Ga2MoO4(SeO3)2 (Pnma): calculated and measured properties

### Volume
| source | value | notes |
|---|---|---|
| DFT-r2SCAN | 13.33 Å³/atom | calculated |
| measured | 13.16 Å³/atom | 293 K, diffraction |